PBEsol, at 300 K with vibrations gives Ba1 Gd2 Ni1 O5 [Immm] an atomic volume at room temperature with phonon contributions (PBEsol) of 13.81 Å³ per atom. In experiments on Ba1 Gd2 Ni1 O5 (Immm), the volume is 14.07 Å³/atom (diffraction).

r2SCANh predicts that Ag1 Al1 Cd1 Te3 [Cm] has a theoretical electronic band gap of 1.4 eV.

r2SCAN+rVV10 predicts that Au2 F8 Si1 [P-1] has a shear elastic modulus of 12 GPa and an elastic modulus of 33 GPa.

r2SCAN predicts that Bi4 O7 [P-1] has a clamped-ion permittivity ε∞ computed with the r2SCAN functional of 6.15.

r2SCAN gives the (11-20) face of Ba1 O9 Si3 Ti1 [P-6c2] a valence band maximum below the vacuum level of 6.5 eV.

HSE06 predicts that Hf1 O8 Se2 [Pnma] has a theoretical electronic band gap of 5.2 eV.

r2SCAN predicts that Al2 Ge1 Mg1 N4 [Pmn21] (temperature: 300) has a c-axis lattice thermal conductivity at room temperature from the Boltzmann transport equation with r2SCAN of 91.12 W/m-K.

r2SCAN+rVV10 gives the (02-21) surface of In7Te10 [R32] a γ_surf of 0.4 J/m².

r2SCAN+D4 gives CdI2-type hafnium diselenide a cell volume per atom of 26 Å³ per atom.

Boltzmann equation in r2SCAN, with Pt's mass set to 58.7 predicts that ThPtSn [F-43m] (temperature: 300, mass of: Pt, mass: 58.7) has a κl,avg (300 K, BTE, r2SCAN, mass of one element modified) of 5.47 W/m-K, a largest eigenvalue of κ_lat (r2SCAN, phonon BTE, T = 300 K, one element's mass altered) of 5.47 W/m-K, a minimum over directions of the lattice thermal conductivity κl at room temperature from r2SCAN Boltzmann transport with mass substitution on one element of 5.47 W/m-K, a κL,max/κL,min at room temperature (r²SCAN, BTE, mass of one element modified) of 1.00, an orientationally averaged lattice thermal conductivity κl at room temperature with monoisotopic elements and mass substitution on one species (Peierls–Boltzmann equation, r2SCAN) of 5.55 W/m-K and a mean relative phonon linewidth at room temperature (BTE, r2SCAN, one element's mass changed) of 1.45 %.

r2SCAN gives ZrSnO4 [Cmmm] a cell volume per atom of 13 Å³ per atom.

r2SCAN predicts that Hg1 Se2 Y3 [Immm] has a mass density of 6.82 g/cm³, an energy relative to competing phases of 13 meV/atom and a DOS at EF of 0.36 per eV per atom.